Computed values

C40 vanadium disilicide(0001) surface, slab thickness = 8.4 Å
functional: r²SCAN
density of states within about 0.2 eV of the Fermi energy: 0.377 states/eV per atom
spin polarization around the Fermi energy: -18.38 %
highest spin moment of any atom: 1.334 μ_B

AlB2-type tantalum diboride(11-20) surface [P6/mmm], slab thickness = 6.2 Å
functional: GGA-PBEsol
average nearest-neighbor distance: 1.975 Å
slab thickness d between the centres of the outermost atoms: 4.666 Å
minimum nearest-neighbour distance: 1.751 Å

Ru4GeSi3 [R3], V_Ru^0 defect (next to 1 Ge, 6 Ru and 6 Si), 32-site supercell, all Δμ = 0 relative to the elemental phases
functional: PET-OMAD-S (machine-learned potential)
ΔE_f: 1.29 eV

Pt6SiGe3 [C2/m]
functional: GGA-PBE
V/N: 16.2 Å³ per atom

chalcopyrite magnesium silicon phosphide(110) surface [I-42d], slab thickness = 12.2 Å
functional: HSE06@PBE
calculated direct band gap: 1.910 eV
expt.: bulk MgSiP2 (I-42d): band gap 2.2 eV

Y2O3 (yttria) [R-3c], (0001) facet, slab thickness = 7.6 Å
functional: GGA-PBE
E_vac − E_VBM: 3.97 eV

TiGeSi [C2/c], (010) surface, 8.4 Å film
functional: MACE-MPA-0 (machine-learned potential)
E_surf: 1.45 J m-2

rhombohedral BiFeO3 [R3c]
functional: GGA-PBEsol
highest spin moment of any atom: 3.389 μ_B
expt.: ordered moment 3.75 μB (R3c, for Fe)

TaNb2P3 [Cc]
functional: GGA-PBEsol
lowest zone-centre optic mode frequency (negative when imaginary): 129.9 cm⁻¹

SiV2MoO10 [P-4]
functional: PBE+D3(BJ)
calculated direct band gap: 1.700 eV

K2Ga3 [I4/mmm], V_Ga^0 defect (5-fold site), 30-atom supercell, K-rich conditions
functional: LDA
ΔE_f: 0.91 eV

InGa3O6 [R3]
functional: GGA-PBEsol
average electronic part of the relative permittivity: 4.581
long-wavelength index of refraction (isotropic average): 2.140
optical birefringence (extraordinary minus ordinary): -0.038

Ge3Si3N8 [R-3m], Ge_Si^0 defect (6-fold site), 28-site supercell, all Δμ = 0 relative to the elemental phases
functional: PET-MAD-S 1.6 (machine-learned potential)
ΔE_f: 2.57 eV

TiSiO4 (titanium orthosilicate) [P2/c]
functional: GGA-PBE
remark: doubtful: it includes the strain energy of another functional's geometry
ΔH_f: -2.72 eV/atom

Sr2FeH6 [Fm-3m], V_Fe^0 defect, 36-site supercell, all Δμ = 0 relative to the elemental phases
functional: r²SCAN
ΔE_f: 4.57 eV

HfZrCN [R3m], Sn_Zr defect, 1 of 7 replaced
functional: r²SCAN
cell parameter a: 3.264 Å
lattice parameter c: 16.02 Å
average nearest-neighbor distance at the 6-coordinate dopant site: 2.328 Å
atomic volume change ΔΩ/Ω_0: 0.336 %

rock-salt lutetium mononitride(001) surface, slab thickness = 14.3 Å
functional: HSE06
calculated direct band gap: 1.175 eV
expt.: bulk LuN (Fm-3m): smallest direct gap 1.6 eV (optical interband edge)

Sr4Au4AsPBi2 [Imm2]
functional: GGA-PBEsol
ΔH_mix relative to Sr2Au2AsBi (P-6m2) and Sr2Au2PBi (P-6m2): -1.869 meV per atom

Sc2YN3(10-10) surface [P-3m1], slab thickness = 5.6 Å
functional: GGA-PBEsol
E_surf: 3.14 J m-2

face-centered cubic zirconium(001) surface, slab thickness = 9.1 Å
functional: PET-MAD-S 1.6 (machine-learned potential)
E_surf: 1.57 J m-2
expt.: Zr (α (hcp), P63/mmc): mean surface energy 1.9 J/m²

SnGeSi2O8 [P1]
functional: PW91
effective mass of electrons: 0.68 m₀

Sc2InN3 [Immm]
functional: GGA-PBE
cell parameter a: 3.250 Å
lattice constant b: 4.583 Å
lattice parameter c: 9.675 Å

cubic niobium monocarbide, Ta_Nb defect, 1 of 16 replaced
functional: BLYP
remark: doubtful: it includes the strain energy of another functional's geometry
substitution energy: -0.10 eV

antifluorite lithium selenide [Fm-3m], V_Se^0 defect, 48-atom supercell, Se-rich conditions
functional: PET-OMAD-S (machine-learned potential)
ΔE_f: 4.50 eV

Ga2PSb [Cm]
functional: MACE-MPA-0 (machine-learned potential)
V/N: 25.1 Å³ per atom

Pt3Se4Te2 [C2/m]
functional: PET-OMAD-S (machine-learned potential)
remark: doubtful: it relaxed to a cell whose proportions differ from the given one's by over 8%
V/N: 21.5 Å³ per atom

YNbSi4 [Amm2]
functional: GGA-PBEsol
density of states within about 0.4 eV of the Fermi energy: 0.278 states/eV per atom

Mo2SSe2Te [P-3m1], Cl_Se defect (site 1 of 2), 1 of 12 replaced
functional: PBE+D3(BJ)
cell parameter a: 3.286 Å
lattice parameter c: 25.68 Å
average nearest-neighbor distance at the 3-coordinate dopant site: 2.482 Å
atomic volume change ΔΩ/Ω_0: -0.498 %

cubic aluminum nitride [F-43m], Ge_N defect, 1 of 16 replaced
functional: r²SCAN
M_tot per cell: 0.999 μ_B
highest spin moment of any atom: 0.301 μ_B

W3MoO12 [Pmm2], V substituting for W (site 2 of 2), 1 in 6
functional: GGA-PBEsol
calculated maximum bandgap in the neighbourhood of the Fermi energy: 0.384 eV
calculated occupied-unoccupied gap: 0.000 eV

BiSbSTe2 [R3m]
functional: MACE-MPA-0+D3(BJ) (machine-learned potential)
lowest zone-centre optic mode frequency (negative when imaginary): 51.54 cm⁻¹

Mg3ZnO4(110) surface [P4/mmm], slab thickness = 6.4 Å
functional: GGA-PBE
E_vac − E_VBM: 4.85 eV